In5Sr (space group No. 216)
functional: WC
remark: doubtful
electronic density of states near the Fermi level (within about 0.2 eV): 0.502 states/eV per atom

TiAg2CaS4 (space group No. 82)
functional: DFT (r2SCAN)
static relative permittivity: 10

AgZrHf2 (space group No. 123)
functional: r²SCAN+rVV10
volume: 21 Å^3/atom

Sn2HfGeO8 (space group No. 35)
functional: DFT (PBEsol)
heat of formation: -2.1 eV per atom

RhW (space group No. 123)
functional: RPA@r²SCAN
heat of formation: -0.2 eV per atom

tetragonal perovskite NbKO3, ε_[001] = +2%, uniaxial
functional: DFT (LDA)
ΔE vs. the undeformed cell: 2.526 meV atom⁻¹
longitudinal stress in uniaxial tension (+) or compression (−): 3.268 GPa

SrScAu2Ga2 (space group P-3m1)
functional: DFT (r2SCAN)
remark: without LO-TO splitting
maximum zone-center phonon frequency (no LO-TO splitting): 219 1/cm

Mg2GeSi (space group No. 38)
functional: hybrid DFT (HSE06)
remark: doubtful: it includes the strain energy of another functional's geometry
heat of formation: 0.0 eV per atom

Ag2AuIn (space group R3m), on the lattice of Ag2ZnIn
functional: HSEsol
theoretical energy band gap: 0.0 eV

A15 AuNb3
functional: DFT (PBEsol)
electronic density of states near the Fermi level (within about 0.4 eV): 1.154 states/eV per atom

A15 V3Ge (space group Pm-3n), -0.5% uniaxial strain along [001]
functional: TM
volume: 13 Å^3/atom
lab value: unstrained V3Ge (Pm-3n): volume = 13.55 Å³/atom (diffraction)

Ir2RuNb (space group No. 123)
functional: DFT (PBEsol)
lowest zone-centre optic mode frequency (negative when imaginary): 125.5 1/cm
basal-plane resistivity due to electron-phonon scattering at room temperature: 9.581 μΩ-cm
300 K lattice-scattering resistivity along c: 8.603 μΩ-cm
electron-phonon coupling strength λ: 0.344
conduction-electron mean free path at room temperature: 10.72 nm